Calculated properties

Ba3MgO in Pm-3m (+2% biaxial strain in the (001) plane) was studied in HSE06, where its computed E_gap equals 0.00 eV.
Within HISS, VTl₂F₄ in #139 ((001) biaxial strain, ε = +2.4%) is found to have a computed E_gap of 2.31 eV.
TiCdGa2 in P4/mmm was studied in PBEsol+DMFT, where its computed E_gap equals 0.00 eV.
Within LDA, Zn4Se2STe in I-42m is found to have a computed E_gap of 1.15 eV.
Within PBEsol, TaWIr₆ in #187 is found to have a computed E_gap of 0.00 eV.
Zr₈CN in #225 was studied in LDA, where its computed E_gap equals 0.00 eV.
Within HSE06, Sr₂MgSb₂ in #36 (uniaxially strained by -0.8% along [001]) is found to have a computed E_gap of 1.40 eV.
Sn2Ge3S2Te3 in Cm was studied in rVV10, where its computed E_gap equals 0.37 eV.
ZrNi5As in P4/mmm (on the lattice of ZrPd5As) was studied in PBEsol+DMFT, where its computed E_gap equals 0.00 eV.
Within PBEsol+SOC, Zr2VSi2Ge in Cmmm is found to have a computed E_gap of 0.00 eV.
Within HSE06, NaSc₂NbO₆ in #146 is found to have a computed E_gap of 5.39 eV.
In experiments on AlSb (F-43m), the band gap is 1.58 eV (zincblende, 300 K). AlSb in F-43m was studied in r2SCAN, where its computed E_gap equals 1.50 eV.
Within PBEsol, Ni2CuAl2 in P3m1 is found to have a computed E_gap of 0.00 eV.
When unstrained SnS2 (4-layer polytype, P63mc) is measured, the band gap is 2.22 eV (optical absorption). 4H-tin(IV) sulfide (+4.5% biaxial (0001) strain at constant perpendicular cell length) was studied in HSE06+D3(BJ), where its computed E_gap equals 1.91 eV.
When unstrained GeO2 (rutile, P42/mnm) is measured, the band gap is 4.68 eV (10 K, optical absorption). cristobalite-type germanium oxide in #92 ((110) biaxial strain, ε = +3%) was studied in HSE06, where its computed E_gap equals 5.45 eV.
La2YTl3Se6 in C2/m was studied in M06-SX, where its computed E_gap equals 2.14 eV.